{"compound": "fcc La", "space_group": "Fm-3m", "method": "r²SCAN+SOC", "average volume per atom [Å3/atom]": 37.2, "lab value": "volume = 37.30 Å³/atom (diffraction)"}
{"compound": "Ga3AlAs2Sb2", "space_group": "R3m", "system": "neutral arsenic-on-gallium antisite (next to 3 As and 1 Sb), 32-atom cell, chemical potentials of the pure elements", "method": "MACE-MPA-0 (machine-learned potential)", "defect formation energy [eV]": 1.34}
{"compound": "InAl3", "space_group": "P63/mmc", "system": "(0001) surface, 12.8 Å film", "method": "PET-OMAD-S (machine-learned potential)", "surface energy [J m⁻²]": 0.66}
{"compound": "ilmenite-type NiTiO3", "method": "DFT-PBE", "average volume per atom [Å3/atom]": 10.2, "lab value": "volume = 10.08 Å³/atom (diffraction)"}
{"compound": "HfTiN2", "space_group": "P4/mmm", "method": "BLYP", "density of states within about 0.4 eV of the Fermi energy [states/eV per atom]": 0.409}
{"compound": "Mn", "space_group": "Fm-3m", "method": "DFT (LDA)", "remark": "doubtful", "average volume per atom [Å3/atom]": 10.1, "lab value": "Mn (I-43m): volume = 12.20 Å³/atom (diffraction)"}
{"compound": "Al2O3(11-20) surface", "space_group": "R3m", "system": "7.5 Å thick film", "method": "AM05", "remark": "doubtful: it includes the strain energy of another functional's geometry", "surface energy [J m⁻²]": 1.85, "lab value": "Al2O3 (phase not stated): mean surface energy = 0.905 J/m² (polycrystal)"}
{"compound": "Al3P2As", "space_group": "P3m1", "system": "tellurium on the arsenic site, 1 out of 4", "method": "DFT-PBE", "lattice parameter a [angstrom]": 3.966, "c lattice constant [angstrom]": 9.706, "average distance from the impurity site to the 4 nearest atoms [angstrom]": 2.698, "lattice volume change on a per-atom basis [%]": 1.446}
{"compound": "4H-Ag(0001) surface", "space_group": "P63/mmc", "system": "4.7 Å thick film", "method": "SCC-DFTB (tight binding)", "surface energy [J m⁻²]": 1.04, "lab value": "Ag (Fm-3m): mean surface energy = 1.086 J/m²"}
{"compound": "PdNb2S6", "space_group": "C2/m", "method": "DFT (LDA)", "remark": "doubtful: it includes the strain energy of another functional's geometry", "formation energy per atom [eV per atom]": -0.96}
{"compound": "TiO2-B", "method": "Buckingham (force field)", "average volume per atom [Å3/atom]": 11.9, "lab value": "TiO2 (P42/mnm): volume = 10.41 Å³/atom (diffraction)"}
{"compound": "Ge2Si(001) surface", "space_group": "C2/c", "system": "hydrogen-terminated film, 16.2 Å thick", "method": "PET-MAD-S 1.6 (machine-learned potential)", "γ (relative to bulk and molecular H2) [J m⁻²]": 0.307}
{"compound": "CdHgSeTe(11-20) surface", "space_group": "R3m", "system": "4.5 Å thick film", "method": "DFT-HSE06", "calculated energy gap [eV]": 2.25}
{"compound": "SnGeSi4", "space_group": "Cm", "method": "SCAN", "density of states within about 0.4 eV of the Fermi energy [states/eV per atom]": 0.029}
{"compound": "Ti2GaAl", "space_group": "Cmmm", "system": "neutral aluminum-site vacancy, biaxially strained by +0.75% in the (100) plane (tetragonal {100}), cell of 32 atoms, relative to the elemental phases", "method": "DFT-PBEsol", "defect formation energy [eV]": 2.63}
{"compound": "MgNi2O3", "space_group": "P-3m1", "system": "(10-10) surface, 5.1 Å film", "method": "DFT-PBEsol", "electron work function [eV]": 4.77}